Formula & Symmetry & System & Functional & Remark & Result & measured \\
\hline
ordered Sn0.25Ge0.75S0.25Se0.75 & Pm & -1.5% uniaxial strain parallel to [001] & rev-vdW-DF2 & - & CBM effective mass 0.41 mₑ & - \\
GeSi3 & P3m1 & +1.5% biaxial strain in the (0001) plane & HSE06@PBE & - & computed E_g 0.9 eV & - \\
Co6HfGe4Si2 & P-6m2 & ε_biax = +2% in the (11-20) plane & MACE-MPA-0 (machine-learned potential) & - & elastic strain energy 11.75 meV per atom; half-trace of the in-plane stress tensor (compression negative) 6.999 GPa & - \\
ZnCoO2 & P3m1 & ε_biax = -2% in the (0001) plane & GGA-PBEsol & not the ground state & computed E_g 0.0 eV & - \\
HgCd2S3 & I-4m2 & - & HSE & - & computed E_g 1.2 eV & - \\
cuprite (cuprous oxide) & - & ε_biax = +2.4% in the (110) plane & DFT-LDA & - & minimum optical phonon frequency ω_min at the Γ point (imaginary modes negative) 51.61 cm⁻¹ & - \\
fluorite calcium fluoride & - & - & rev-vdW-DF2 & - & orientationally averaged effective hole mass (harmonic average) 1.980 mₑ & - \\
ordered Mg0.75Zn0.25Te & P-43m & ε_biax = +2% in the (111) plane & GGA-PBE & - & atomic volume 34 Å^3/atom & - \\
In3Ni2 & P-3m1 & - & revPBE & - & atomic volume 19 Å^3/atom & volume 17.65 Å³/atom (diffraction) \\
V2Ti2Ta3C7 & R-3m & ε_biax = +1.5% in the (11-20) plane & GGA-PBEsol & - & average DOS within approximately ±0.4 eV of the Fermi level 0.365 states/eV per atom; elastic strain energy 9.035 meV per atom; half-trace of the in-plane stress tensor (compression negative) 9.469 GPa & - \\
Al3As2PO12 & C2 & - & PBE0@PBE & - & computed E_g 6.8 eV & - \\
VTa2N3 & P-6 & - & PET-OMat-S (machine-learned potential) & - & B_0 281 GPa & - \\
MoWCSi & Pmm2 & - & PET-OMAD-S (machine-learned potential) & without LO-TO splitting & top zone-centre optical mode 575 cm⁻¹ & - \\
Ga3Sn5 & C2/m & lattice parameters set to In5Ga3 values & GGA-PBEsol & - & Fermi-level density of states 0.486 states/eV per atom & - \\
MgGeN2 (magnesium germanium nitride) & P2_1/c & ε_biax = +2% in the (010) plane & GGA-PBEsol & - & elastic strain energy 5.719 meV per atom; half-trace of the in-plane stress tensor (compression negative) 4.005 GPa & - \\
ZnTe (zinc telluride) & F-43m & ε_biax = +0.5% in the (001) plane & GGA-PBE & - & computed minimum direct energy gap 1.026 eV & unstrained ZnTe (cubic, F-43m): band gap 2.25 eV (300 K) \\
AlYIn2N4 & I-42m & - & PET-MAD-S 1.6 (machine-learned potential) & - & B_0 141 GPa & - \\
CuNiCo & Cm & -1% uniaxial strain parallel to [010] & MACE-MPA-0 (machine-learned potential) & - & atomic volume 11 Å^3/atom & - \\
Pd2GeSi & P21/m & - & GGA-PBE & - & B_0 129 GPa & - \\
open-framework silicon (Si24) & Cmcm & -2.4% uniaxial strain parallel to [010] & HSE06@PBE & - & computed minimum direct energy gap 1.011 eV & unstrained Si (Cmcm): smallest direct gap 1.39 eV (powder, optical absorption edge) \\
ZnGeCS & Pmm2 & - & GGA-PBE & - & minimum optical phonon frequency ω_min at the Γ point (imaginary modes negative) 128.9 cm⁻¹ & - \\
WTaSe2Te2 & P3m1 & - & r²SCAN & doubtful: it includes the strain energy of another functional's geometry & formation energy -0.5 eV per atom & - \\
Ni3B (trinickel boride) & Pnma & +2.4% uniaxial deformation along [010], cell otherwise fixed & PET-OMat-S (machine-learned potential) & - & elastic strain energy 5.080 meV per atom; tension-positive uniaxial stress 6.968 GPa & - \\
CsCl-type rubidium bromide & - & - & revPBE+D3(BJ) & - & computed minimum direct energy gap 4.363 eV & RbBr (rocksalt, Fm-3m): band gap 7.4 eV \\